When URuGa5 (space group P4/mmm) (+1.6% uniaxial strain along [001]) is calculated with PET-OMat-S (machine-learned potential), the volume per atom is 18.4 Å3/atom.
We ran MS-B86bl on tetragonal Ca2Ge3MgPt4 (space group P-4m2, #115) and found that its volume per atom is 19.0 Å3/atom.
We ran SevenNet-l3i5 (machine-learned potential) on Ru6CoCu (space group Pm-3) and found that its volume per atom is 13.4 Å3/atom.
We ran DFT (r2SCAN) on GdZnSi (space group P-6m2) and found that its volume per atom is 20.0 Å3/atom.
We ran DFT (r2SCAN) on tetragonal Ag4Ni5 (space group I4/m, #87) and found that its volume per atom is 13.9 Å3/atom.
When trigonal C2Cr3Hf2Ti (space group P3m1, #156) is calculated with DFT (PBEsol), the volume per atom is 12.9 Å3/atom.
We ran DFT (PBEsol) on orthorhombic AgAuLa2Mg4 (space group Amm2, #38) (+2.4% (010) biaxial strain) and found that its volume per atom is 24.6 Å3/atom.
When tetragonal GePt6Ta (space group P4/mmm, #123) is calculated with DFT (r2SCAN), the volume per atom is 15.5 Å3/atom.
We ran PET-MAD-S 1.6 (machine-learned potential) on rhombohedral AgAu2Sn4 (space group R-3m, #166) and found that its volume per atom is 24.1 Å3/atom.
We ran DFT (r2SCAN) on rock-salt indium mononitride and found that its volume per atom is 12.6 Å3/atom. Experimentally, InN (P63mc) has a volume of 15.39 Å³/atom (diffraction).
We ran DFT (PBEsol) on WRhNi2 (space group I4/mmm) and found that its volume per atom is 12.4 Å3/atom.
We ran DFT (PBEsol) on Cd2STe (space group R3m) (R3m order with 25% unlike pairs) and found that its volume per atom is 29.3 Å3/atom.
We ran PET-OMat-S (machine-learned potential) on monoclinic Al2Ba3GeSi (space group C2/m, #12) and found that its volume per atom is 32.1 Å3/atom.
We ran DFT (PBEsol) on ZrPd7 (space group Fm-3m) (at 3 GPa) and found that its volume per atom is 14.9 Å3/atom.
We ran PET-MAD-S 1.6 (machine-learned potential) on monoclinic Cu5Si (pentacopper silicide) (space group C2/m, #12) and found that its volume per atom is 11.6 Å3/atom.
When trigonal Hf2S6Se4Sn3 (space group P3m1, #156) is calculated with rev-vdW-DF2, the volume per atom is 23.8 Å3/atom.
We ran DFT (PBEsol) on trigonal BiCl6MgRb (space group P312, #149) (under 3 GPa pressure) and found that its volume per atom is 27.1 Å3/atom.
When CuGaBr4 (space group I-4) is calculated with hybrid DFT (HSE06), the volume per atom is 33.0 Å3/atom.
We ran PET-OMat-S (machine-learned potential) on trigonal AgAuIn2Pd2 (space group P3m1, #156) and found that its volume per atom is 18.0 Å3/atom.
We ran HSE06+D3(BJ) on tetragonal Se2Zr3 (space group I4/mmm, #139) (under 1.5 GPa pressure) and found that its volume per atom is 19.7 Å3/atom.
We ran DFT (PBEsol) on rhombohedral Mg4O7Zn3 (space group R3m, #160) and found that its volume per atom is 9.5 Å3/atom.
We ran DFT (PBEsol) on KGaS2 (space group I-42d) and found that its volume per atom is 24.7 Å3/atom.
When cubic CdO (cadmium monoxide) (space group Fm-3m, #225) (+1% (001) biaxial strain) is calculated with PET-MAD-S 1.6 (machine-learned potential), the volume per atom is 13.1 Å3/atom. When unstrained CdO (Fm-3m) is measured, the volume is 12.94 Å³/atom (diffraction).
We ran WC on NaCrSe2 (space group P-3m1) and found that its volume per atom is 20.4 Å3/atom. In experiments on NaCrSe2 (R-3m), the volume is 20.50 Å³/atom (300 K, diffraction).